Simulation summary

Nb<sub>5</sub>Rh<sub>3</sub>N (P6<sub>3</sub>/mcm)
functional: r²SCAN
mean atomic volume: 15 Å3/atom

Mn3RhB (P4mm), no spin
functional: PBE
mean atomic volume: 11 Å3/atom

LaMnGe<sub>3</sub> (Pm-3m)
functional: PBE
mean atomic volume: 21 Å3/atom

BaBeSi (P6<sub>3</sub>/mmc)
functional: r²SCAN
mean atomic volume: 24 Å3/atom

Rb2ZrTe3 (Cmcm)
functional: PBE
mean atomic volume: 44 Å3/atom

Tl<sub>3</sub>SbTe<sub>3</sub> (R3m)
functional: r²SCAN+rVV10
mean atomic volume: 35 Å3/atom

PrPt<sub>3</sub>Hg<sub>5</sub> (Amm2)
functional: r²SCAN
mean atomic volume: 21 Å3/atom

RuCl₂F₂ (R3̄, no. 148)
functional: PBE
mean atomic volume: 20 Å3/atom

β-Cu2P2O7 (C2/m)
functional: vdW-DF3-opt2
mean atomic volume: 11 Å3/atom
observed: volume 10.91 Å³/atom (diffraction)

CdTe<sub>2</sub> (Pa-3)
functional: r²SCAN+rVV10
mean atomic volume: 31 Å3/atom

Ba3SbI3 (Pmmm)
functional: r²SCAN+rVV10
mean atomic volume: 49 Å3/atom

MnPdF<sub>3</sub> (P4/mmm)
functional: r²SCAN+U
mean atomic volume: 14 Å3/atom

Li3Mn2NiP3 (P4/nmm)
functional: r²SCAN
mean atomic volume: 15 Å3/atom

CsReCl<sub>4</sub> (P4/mmm)
functional: r²SCAN+rVV10
mean atomic volume: 38 Å3/atom

Li<sub>3</sub>Ce<sub>2</sub>Hg<sub>9</sub> (P-4m2)
functional: PBE
mean atomic volume: 23 Å3/atom

U<sub>2</sub>N<sub>2</sub>Se (P-3m1)
functional: r²SCAN
mean atomic volume: 18 Å3/atom

HgCd<sub>3</sub>Te<sub>4</sub> (P-43m)
functional: r²SCAN+rVV10
mean atomic volume: 35 Å3/atom

NaMn<sub>3</sub>O<sub>4</sub> (Pm-3m)
functional: r²SCAN
mean atomic volume: 10 Å3/atom

ZrV<sub>2</sub>H<sub>6</sub> (I4<sub>1</sub>md)
functional: r²SCAN
mean atomic volume: 7 Å3/atom

Sr<sub>2</sub>BiAlO<sub>6</sub> (R-3)
functional: r²SCAN
mean atomic volume: 13 Å3/atom

AsTe2 (C2/m)
functional: r²SCAN+rVV10
mean atomic volume: 29 Å3/atom

Cd<sub>3</sub>Mn<sub>2</sub>O<sub>5</sub> (C2/m)
functional: r²SCAN+U
mean atomic volume: 12 Å3/atom

PbLuS<sub>2</sub> (R-3m)
functional: r²SCAN
mean atomic volume: 25 Å3/atom

KMnSbO₄ (P4/nmm, no. 129)
functional: r²SCAN+U
mean atomic volume: 14 Å3/atom